Fr₄ZnAsP in R3m | SCAN | hole mass (harmonic mean over directions) 1.058 m_e
Y₆Hg₂AlIn₃ intermetallic in I4mm | AM05 | density of states within about 0.4 eV of the Fermi level 0.697 states/eV per atom
GaAl₃N₄ (gallium aluminum nitride) in P4̄m2 | DFT (r2SCAN) | lattice constant a 3.115 Å | lattice constant c 8.787 Å | density 4.025 g/cm³ | mean distance to the nearest neighbour 1.898 Å | shortest distance from Al to its first shell of neighbours 1.887 Å | longest distance from Al to its first shell of neighbours 1.896 Å
aluminum selenide in Cm | TASK | theoretical band gap 2.59 eV; vs experiment: Al2Se3 (defect wurtzite, P63mc): band gap 3.1 eV (300 K)
RbBaAs (rubidium barium arsenide) in P4/nmm | DFT (r2SCAN) | volume 43.9 Å³/atom
GaAl₄P₅ (gallium aluminum phosphide) in I4̄m2 | hybrid DFT (HSE06) | theoretical smallest direct gap 2.411 eV
ZrTi2CuGa2 in I4/mmm | DFT-PBEsol (remark: without LO-TO splitting) | top optical phonon 299 cm-1
brownmillerite Sr₂In₂O₅, under uniaxial strain of +0.8% in the [100] direction | SG4 | volume 15.6 Å³/atom; vs experiment: unstrained Sr2In2O5 (Ima2): volume 15.46 Å³/atom (diffraction)
TaNb₂S₂Se₄ in P3m1, in the unit cell of TaPt₂S₂Se₄ | DFT (r2SCAN) | density of states within about 0.2 eV of the Fermi level 0.758 states/eV per atom
lithium cyanamide in R3̄m | RPA@r2SCAN | energy of formation -0.68 eV/atom
Ca₄PBiO in I4mm | mBEEF | mean electron mass 0.29 m_e
MgSiO3 post-perovskite in Cmcm, +1.12% shear strain between [010] and [100] | DFT (r2SCAN) (remark: without LO-TO splitting) | top optical phonon 829 cm-1; vs experiment: unstrained MgSiO3 (R-3): highest zone-centre phonon 802 cm⁻¹ (powder, 293 K, Raman spectroscopy)
NiAuPb₂ intermetallic in P3̄m1, (101̄0) in-plane biaxial strain of -2.4% | N12-SX | density of states within about 0.2 eV of the Fermi level 0.385 states/eV per atom | mean Fermi velocity 10.12 10⁵ m/s
Ti₃InO (titanium indium oxide) in Pm3̄m | DFT (r2SCAN) | volume 14.8 Å³/atom
α-beryllium sulfate, at 3 GPa | PBE0@PBE | theoretical band gap 10.05 eV
CsRb₂Au₃P₂ (cesium rubidium gold phosphide) in R3̄m | DFT (LDA) | energy of formation -0.49 eV/atom
Al2Ga2As3Sb in Amm2 | OFR2 | hole mass (harmonic mean over directions) 0.163 m_e
K₄H₂ClBr in P2/m, (001) in-plane biaxial strain of +3% | PET-OMat-S (machine-learned potential) | lowest optical phonon at the zone centre (negative if imaginary) 49.42 cm⁻¹
MgLaMn2Al in F222 | HSE12s (remark: doubtful: this method may have relaxed the cell to another structure than the given one) | net moment 1.81 μB/atom
SnGe₄C in I4̄m2 | PET-OMat-S (machine-learned potential) | lowest optical phonon at the zone centre (negative if imaginary) 52.81 cm⁻¹
Sc5RuAl4 in P4/mmm | r2SCAN+D3(BJ) | density of states within about 0.2 eV of the Fermi level 0.357 states/eV per atom
indium monotelluride-II, (111) in-plane biaxial strain of +1.2% | DFT-PBEsol | volume 29.5 Å³/atom; vs experiment: unstrained InTe (Fm-3m): volume 29.22 Å³/atom (diffraction)
NiGe2 in Fm-3m | DFT-PBEsol | density of states within about 0.2 eV of the Fermi level 0.366 states/eV per atom | mean Fermi velocity 7.948 10⁵ m/s | shear modulus (Hill average) 35.02 GPa | Young's modulus (Hill average) 96.04 GPa | elastic constant C11 168.0 GPa | elastic constant C12 102.3 GPa
WMoO6 in R3m, at 6 GPa | DFT (r2SCAN) | volume 13.6 Å³/atom